Compound & Symmetry & Case & Theory & Volume [A^3/atom] & experiment \\
\hline
1T-TaSe2 & P-3m1 & +1.6% uniaxial strain along [11-20] & r2SCAN+D3(BJ) & 22.2 & unstrained TaSe2 (P63/mmc): volume 21.67 Å³/atom (diffraction) \\